Calculations on TiCrN2 [P4/mmm, tetragonal] (on the lattice of TiMoN2) with revTPSS yield a magnetization M of 0.63 μ_B/atom.
Calculations on zinc-blende CuCl (-1.5% biaxial strain in the (110) plane) with GFN1-xTB (tight binding) yield an E_strain of 2.028 meV per atom and a mean in-plane stress σ∥ (positive = tensile) of -1.043 GPa.
Calculations on Sn2GeSiO8 [Cmmm] with LDA yield a directionally averaged hole effective mass (harmonic mean) of 1.365 m₀.
Calculations on La2LuTaO7 [Cmmm, orthorhombic] with PBEsol (remark: doubtful) yield a directionally averaged hole effective mass (harmonic mean) of 1.426 m₀.
With WC, we obtain for ZrSbS2 [Pmm2, orthorhombic] a mean density of states in a window of roughly ±0.2 eV centred on EF of 0.572 states/eV per atom and a mean carrier speed at the Fermi energy of 3.830 10⁵ m/s.
Calculations on Zn2As2O7 [C2/m, monoclinic] (+1% uniaxial strain along [010]) with PBE+D3 yield a theoretical Eg (direct) of 2.535 eV.
With SevenNet-l3i5 (machine-learned potential), we obtain for Al2AsSb [R3m, rhombohedral] a shear modulus (VRH average) of 22.85 GPa, a polycrystalline Young's modulus (Hill) of 60.40 GPa, a stiffness matrix element C11 of 86.10 GPa, a stiffness matrix element C12 of 38.02 GPa, a stiffness matrix element C13 of 39.99 GPa and a stiffness matrix element C33 of 100.6 GPa.
With r²SCAN+rVV10, we obtain for PbBr2 [Cmce, orthorhombic] (+3% biaxial strain in the (001) plane) (remark: without LO-TO splitting) a highest Γ-point phonon frequency of 137 1/cm.
Calculations on In3PSb2 [I4/mmm, tetragonal] (at 2 GPa) with r2SCAN yield a ΔV/V0 of -3.096 %.
Calculations on LuScAl2O6 [R3, rhombohedral] with r2SCAN (remark: doubtful) yield an electron band mass of 4.02 m₀.
Calculations on SnGe5N8 [R-3m, rhombohedral] with r2SCAN yield a theoretical Eg (direct) of 1.964 eV.
With LDA, we obtain for InLi3O2 [Cmce] a V/N of 12.7 A^3/atom.
With GFN1-xTB (tight binding), we obtain for Pb7SeTe6 [C2/m] (+0.8% biaxial strain in the (001) plane) an E_strain of 1.343 meV per atom and a mean in-plane stress σ∥ (positive = tensile) of 0.905 GPa.
With PBE, we obtain for ScGa2AlN4 [Cm, monoclinic] a directionally averaged hole effective mass (harmonic mean) of 0.426 m₀ and an energy relative to the P4mm ordering of -13.37 meV per atom.
Calculations on Al4Sb3P [P-43m, cubic] with PET-OMAD-S (machine-learned potential) yield an E_f of -0.19 eV atom⁻¹.
With PBE, we obtain for Cd2SSe [R3m, rhombohedral] (remark: without LO-TO splitting) a highest Γ-point phonon frequency of 246 1/cm.
With PBE, we obtain for SiO2 [Pna21, orthorhombic] (+3% biaxial strain in the (001) plane) (remark: doubtful) a directionally averaged hole effective mass (harmonic mean) of 1.789 m₀.
With PET-OMat-S (machine-learned potential), we obtain for Co5Ag6Au [P3m1, trigonal] a stiffness matrix element C44 of 22.59 GPa, a ν (Hill average) of 0.372, a vL (polycrystal) of 3.939 km s⁻¹, a S-wave velocity of the polycrystalline material of 1.779 km s⁻¹ and an elastic Debye temperature θD of 241.7 K.
With MACE-MPA-0 (machine-learned potential), we obtain for GePdO2 [P4/mmm, tetragonal] a stiffness matrix element C11 of 333.4 GPa, a stiffness matrix element C12 of 172.4 GPa, a stiffness matrix element C13 of 59.40 GPa, a stiffness matrix element C33 of 124.5 GPa and a stiffness matrix element C44 of -7.85 GPa.
Calculations on Ge4TeSe3 [R3m, rhombohedral] (at 4 GPa) with PET-OMAD-S (machine-learned potential) yield a frequency of the lowest Γ-point optical mode (negative values denote imaginary frequencies) of 50.96 1/cm.
Calculations on Al3B3N5P [P3m1, trigonal] with PBE+D3(BJ) yield an E_f of -0.33 eV atom⁻¹.
With r2SCAN, we obtain for a 2D sheet of Sc2Se2Te (+3.6% biaxial strain in its plane) (remark: without LO-TO splitting) a highest Γ-point phonon frequency of 249 1/cm.
With PBE+D3(BJ), we obtain for MgCuPCl [R3m, rhombohedral] (on the lattice of MgMnPCl) a theoretical band gap of 0.00 eV.
With PBE0, we obtain for InGaN2 [P3m1, trigonal] a theoretical Eg (direct) of 2.027 eV. In the lab, In0.5Ga0.5N (alloy, wurtzite, P63mc) shows a band gap of 1.75 eV (film, 295 K, optical absorption).
Calculations on La5Bi3 [P63/mcm] with SCAN (remark: doubtful) yield a mean density of states in a window of roughly ±0.4 eV centred on EF of 0.963 states/eV per atom.
With MACE-MPA-0 (machine-learned potential), we obtain for Li6CdCl8 [Fm-3m] (remark: without LO-TO splitting) a highest Γ-point phonon frequency of 379 1/cm.
With PET-MAD-S 1.6 (machine-learned potential), we obtain for HfSi3C2Ge2 [Pmm2, orthorhombic] a V/N of 16.0 A^3/atom.
With r2SCAN, we obtain for TiMoN2 [P-6, hexagonal] (+0.8% biaxial strain in the (0001) plane) a relative change in the (0001) interplanar spacing of -0.405 %.
With PBE0, we obtain for tetragonal BaTiO3 (+1% biaxial strain in the (100) plane) a theoretical Eg (direct) of 4.556 eV. Experimentally, unstrained BaTiO3 (P4mm) has a smallest direct gap of 3.05 eV (298 K, optical absorption).
Calculations on HfZrTi2O8 [C222] with PBE (remark: doubtful) yield a directionally averaged hole effective mass (harmonic mean) of 2.732 m₀.
With HSE06, we obtain for GeI2 [P42/mnm, tetragonal] (on the lattice of SnI2) a theoretical Eg (direct) of 2.171 eV. Experiment gives unstrained GeI2 (P-3m1) a band gap of 2.59 eV (optical measurement).
With PBE+D3, we obtain for B2AlP2As [P3m1, trigonal] (remark: without LO-TO splitting) a highest Γ-point phonon frequency of 754 1/cm.